Computed values

[DFT (LDA)] CuBS2 (I-42d), +3% biaxial strain parallel to (110): calculated band gap = 1.7 eV [expt.: unstrained CuBS2 (I-42d): band gap 3.61 eV (powder, UV-Vis diffuse reflectance)]
[DD-r²SCANH] SnSi3O8 (Cmmm): calculated band gap = 7.0 eV
[DFT-HSE06] Ba2Sr2P2O (I4/mmm): calculated band gap = 1.3 eV
[DFT (LDA)] Hg4SiGe3Te4 (P3m1), -1.5% biaxial strain parallel to (0001): calculated band gap = 0.0 eV
[DD-PBE0+SOC] cesium niobium chloride (CsNbCl6) (R-3): calculated band gap = 4.9 eV
[PBE0-1/3] SO3 (P21/c), +2% biaxial strain parallel to (010): calculated band gap = 9.3 eV
[SCAN+rVV10] intermetallic Zr2AuCu (I4/mmm): calculated band gap = 0.0 eV
[HSE06+D3(BJ)] 1T-HfSe2: calculated band gap = 1.2 eV [expt.: band gap 1.1 eV]
[HISS] hafnium zirconium copper nitride (Hf2ZrCuN) (P4/mmm), fixed Hf2ZrAgN cell: calculated band gap = 0.0 eV
[TM] Hg2Mg2S3Se (Pmm2), on the lattice of Cd2Mg2S3Se: calculated band gap = 1.1 eV
[DFT-HSE06] barium tin germanide (Ba2SnGe) (Amm2), +2.25% biaxial strain parallel to (001): calculated band gap = 0.0 eV
[DFT-HSE06] intermetallic Hf2NiAl3 (R-3m): calculated band gap = 0.0 eV
[GW (G0W0@r²SCAN)] calcium bismuth hafnium oxide (CaBi2HfO6) (R3), -1.2% biaxial strain parallel to (0001): calculated band gap = 4.5 eV
[rev-vdW-DF2] zirconium copper germanide (ZrCuGe2) (P4/nmm): calculated band gap = 0.0 eV
[evGW@r²SCAN] scandium aluminum oxide (ScAlO3) (Pm-3m): calculated band gap = 4.0 eV
[PBEsol+DMFT] ZrTiPSe2 (P2/m): calculated band gap = 0.0 eV
[RS-DDH+SOC] KTlCd2F4Cl2 (I4mm), at 1 GPa: calculated band gap = 4.8 eV
[evGW0@PBEsol] hafnium oxide (HfO2) (Pmn21), shear strain of +3.38% between the [100] and [010] directions: calculated band gap = 5.8 eV [expt.: unstrained HfO2 (phase not stated): band gap 5.8 eV (approximate value)]
[HSEsol] intermetallic WPtAg (P4/nmm), -1.2% biaxial strain parallel to (001): calculated band gap = 0.0 eV
[DFT-HSE06] BaSiF6 (R-3m), under uniaxial strain of +2% in the [0001] direction: calculated band gap = 9.9 eV
[r²SCAN-L] LaIr2B2N (Fmmm): calculated band gap = 0.0 eV
[B3PW91] Mg2SeTe (R-3m), at a pressure of 1 GPa: calculated band gap = 1.6 eV
[DFT-r2SCAN] intermetallic Y3ZrSn2 (P-4m2), fixed Sc3ZrSn2 cell: calculated band gap = 0.0 eV
[DFT-HSE06] barium silver titanium fluoride (BaAg2TiF8) (P2/m), at a pressure of 2 GPa: calculated band gap = 3.6 eV